DFT results

formula	space group	case	theory	remark	result	measured
trigonal In2AlSb3	P3m1, no. 156	-	PBEsol	without LO-TO splitting	maximum zone-center phonon frequency (no LO-TO splitting) 307 cm⁻¹	-
cristobalite-like BPO4	-	-	MACE-MPA-0 (machine-learned potential)	-	cell volume per atom 11.1 Å^3/atom	volume 10.38 Å³/atom (diffraction)
tetragonal VTaNb2C4	I-4m2, no. 119	-	r2SCAN	-	cell volume per atom 10.7 Å^3/atom	-
GeSi3	P-4m2	-	PET-OMAD-S (machine-learned potential)	-	cell volume per atom 20.6 Å^3/atom	-
tetragonal In2PSb	P-4m2, no. 115	-	PBE+D3	without LO-TO splitting	maximum zone-center phonon frequency (no LO-TO splitting) 273 cm⁻¹	-
CsCl-type CsI	Pm-3m	-	GW (G₀W₀@PBE)	-	computed bandgap energy 5.77 eV	band gap 6.2 eV
sinoite (Si2N2O)	-	at 4 GPa	PBE+D3(BJ)	-	conduction-band effective mass 0.56 mₑ	-
cubic LiIn	Pm-3m, no. 221	-	PBEsol	doubtful	mean magnitude of the group velocity on the Fermi surface 12.37 10⁵ m/s	-
rock-salt MgSe	Fm-3m	-	HSE06	-	computed minimum direct band gap 3.631 eV	MgSe (zinc blende, F-43m): band gap 4.05 eV (300 K)
rosiaite-type PbSb2O6	-	+2% biaxial strain in the (0001) plane, other dimensions held	PBEsol	-	conduction-band effective mass 0.41 mₑ	-
cubic NaSbF6	Fm-3m, no. 225	at 3 GPa	r2SCAN	-	cell volume per atom 16.3 Å^3/atom	NaSbF6 (Fm-3m) at ambient pressure: volume 17.13 Å³/atom (diffraction)
tetragonal TaNbMo	I4mm, no. 107	on the lattice of TaWMo	PBEsol	-	product of resistivity and electron mean free path in the ab plane 5.362 10⁻¹⁶ Ω m²; ρλ along the c-axis 7.701 10⁻¹⁶ Ω m²	-
Ga2AlP2Sb	Cm	-	PBEsol	-	K_0 72 GPa	-
AlB2-type ZrB2	P6/mmm, no. 191	-	PBEsol	-	cell length a 3.157 angstrom; c-axis length 3.506 angstrom; mass density 6.191 g/cc; mean distance to the closest neighbouring atom 2.058 angstrom; mean bond length at the Zr site for 12-fold coordination 2.529 angstrom	a = 3.2, c = 3.5 Å (hexagonal), density 6.11 g/cm³ (theoretical density)
tetragonal HfTaCN	P4/mmm, no. 123	-	PBEsol	without LO-TO splitting	maximum zone-center phonon frequency (no LO-TO splitting) 609 cm⁻¹	-
tetragonal RuO2	P42/mnm, no. 136	-	WC	-	cell volume per atom 10.4 Å^3/atom	volume 10.45 Å³/atom (diffraction)